First-principles data

Calculations on B19 TiPt in Pmma with MS2 yield a Ti spin moment of 0.00 μ_B. Calculations on the titanium germanide Ti₅Ge₃ in P6₃/mcm, #193 with r2SCAN-L yield a Ti spin moment of 0.00 μ_B. Calculations on A15 IrTi₃ with revPBE yield a Ti spin moment of 0.00 μ_B. With r2SCANh, we obtain for half-Heusler titanium cobalt antimonide in F4̄3m, #216 a Ti spin moment of 0.00 μ_B and a Co spin moment of 0.00 μ_B. Calculations on CsCl-type CoTi with HSEsol yield a Ti spin moment of 0.47 μ_B and a Co spin moment of 1.71 μ_B. Calculations on γ-titanium aluminide in P4/mmm, #123 with vdW-DF2 yield a Ti spin moment of 0.00 μ_B. With revPBE+D3, we obtain for Na2Ti2As2O in I4/mmm a Ti spin moment of 0.29 μ_B. With revPBE, we obtain for CsCl-type nitinol a Ti spin moment of 0.00 μ_B and a Ni spin moment of 0.00 μ_B. Calculations on pentatitanium trisilicide in P6₃/mcm, #193 with revPBE+D3 yield a Ti spin moment of 0.00 μ_B. Calculations on Ti4O7 in P-1 with r²SCAN yield a Ti spin moment of 0.39 μ_B. Calculations on orthorhombic O₃TiY with r2SCANh yield a Ti spin moment of 0.67 μ_B. When O3TiY (Pnma) is measured, the ordered moment is 0.753 μB (for Ti, the component along the 7.6 Å axis, at 2 K, by neutron diffraction, on a powder). Calculations on half-Heusler CoSnTi with GGA-PBEsol yield a Ti spin moment of 0.00 μ_B and a Co spin moment of 0.00 μ_B.